Simulation summary

Within DFT-HSE06, monoclinic magnesium tin niobium oxide MgSn<sub>7</sub>Nb<sub>8</sub>O<sub>28</sub> (C2) is found to have a volume of 15.5 Å³/atom. Within r²SCAN+rVV10, rhombohedral lead zirconium selenide PbZr<sub>4</sub>Se<sub>8</sub> (R-3m) is found to have a volume of 27.3 Å³/atom. Within r²SCAN+rVV10, CuAu-type LiBi is found to have a volume of 23.5 Å³/atom. Y2FeCrO6 (P21/c) was studied in r²SCAN+U, where its volume equals 11.1 Å³/atom. Within r²SCAN+rVV10, rhombohedral BaGe<sub>7</sub>P<sub>12</sub> (R-3) is found to have a volume of 25.4 Å³/atom. Within r²SCAN+rVV10, hexagonal calcium tin phosphide CaSn<sub>2</sub>P<sub>2</sub> (P6<sub>3</sub>/mmc) is found to have a volume of 28.7 Å³/atom. Within r²SCAN+rVV10, orthorhombic SbN (Pnma) (NSP calculation) is found to have a volume of 18.9 Å³/atom. Within HSE06+D3, orthorhombic Au<sub>2</sub>SnSe<sub>2</sub>S (Cmc2<sub>1</sub>) is found to have a volume of 24.4 Å³/atom. Within DFT-HSE06, CoAs2O6 (P-31m) is found to have a volume of 9.9 Å³/atom. Within DFT-r2SCAN, orthorhombic Sr<sub>2</sub>VO<sub>4</sub>Br (Pbcm) is found to have a volume of 17.8 Å³/atom. Within DFT-r2SCAN, monoclinic Ba-Mg-Ga compound BaMg<sub>3</sub>Ga (P2<sub>1</sub>/m) is found to have a volume of 27.8 Å³/atom. Within DFT-r2SCAN, ScVSi (P4/nmm) is found to have a volume of 16.6 Å³/atom. Within r²SCAN+rVV10, trigonal bismuth tin telluride BiSnTe<sub>3</sub> (P-31m) is found to have a volume of 36.3 Å³/atom. Within r²SCAN+rVV10, trigonal Nb<sub>3</sub>TeBr<sub>3</sub>Cl<sub>4</sub> (P3m1) is found to have a volume of 25.8 Å³/atom. monoclinic Ti<sub>8</sub>CN<sub>3</sub> (C2/m) was studied in DFT-r2SCAN, where its volume equals 12.6 Å³/atom. orthorhombic Zr-Ga compound Zr<sub>3</sub>Ga<sub>5</sub> (Cmcm) was studied in DFT-r2SCAN, where its volume equals 17.7 Å³/atom. Within r²SCAN+rVV10, orthorhombic niobium sulfide Nb<sub>14</sub>S<sub>5</sub> (Pnma) is found to have a volume of 16.3 Å³/atom. In experiments on Nb14S5 (Pnma), the volume is 16.24 Å³/atom (diffraction). Within DFT-r2SCAN, triclinic Fe<sub>19</sub>Si<sub>12</sub>O<sub>48</sub> (P-1) is found to have a volume of 10.9 Å³/atom. monoclinic strontium magnesium silicide Sr<sub>11</sub>Mg<sub>2</sub>Si<sub>10</sub> (C2/m) was studied in DFT-r2SCAN, where its volume equals 28.0 Å³/atom. orthorhombic BeSiN<sub>2</sub> (Pna2<sub>1</sub>) was studied in DFT-r2SCAN, where its volume equals 8.3 Å³/atom. In experiments on it, the volume is 8.36 Å³/atom (diffraction). MoI2 (Cmce) was studied in r²SCAN+rVV10, where its volume equals 35.1 Å³/atom. When it is measured, the volume is 34.64 Å³/atom (diffraction). Mn3Ga4 (C2/m) was studied in DFT-r2SCAN, where its volume equals 15.5 Å³/atom. orthorhombic gallium vanadium oxide Ga<sub>2</sub>V<sub>3</sub>O<sub>8</sub> (Cmce) was studied in r²SCAN+rVV10, where its volume equals 10.6 Å³/atom. tetragonal Al<sub>2</sub>GeS (I-42d) was studied in HSE06+D3, where its volume equals 21.2 Å³/atom. Within DFT-r2SCAN, tetragonal zirconium germanide Zr<sub>3</sub>Ge<sub>2</sub> (P4/mbm) is found to have a volume of 19.5 Å³/atom. CrSnSbO6 (P42nm) was studied in r²SCAN+U, where its volume equals 11.2 Å³/atom. Within r²SCANh, Cu8TlAl27As18Se18 (Pm) (no spin) is found to have a volume of 22.5 Å³/atom. Within r²SCAN+D4, tetragonal Li<sub>4</sub>OBr<sub>2</sub> (I4/mmm) is found to have a volume of 14.8 Å³/atom. Within DFT-r2SCAN, orthorhombic yttrium silicide YSi (Pnma) is found to have a volume of 21.7 Å³/atom. orthorhombic calcium indium oxide CaIn<sub>2</sub>O<sub>4</sub> (Pnma) was studied in DFT-r2SCAN, where its volume equals 12.6 Å³/atom. triclinic Be<sub>2</sub>(BO<sub>3</sub>)(OH)·H<sub>2</sub>O (P1) was studied in r²SCAN+rVV10, where its volume equals 8.1 Å³/atom. åkermanite-type Ba<sub>2</sub>MnGe<sub>2</sub>O<sub>7</sub> was studied in DFT-r2SCAN, where its volume equals 16.7 Å³/atom.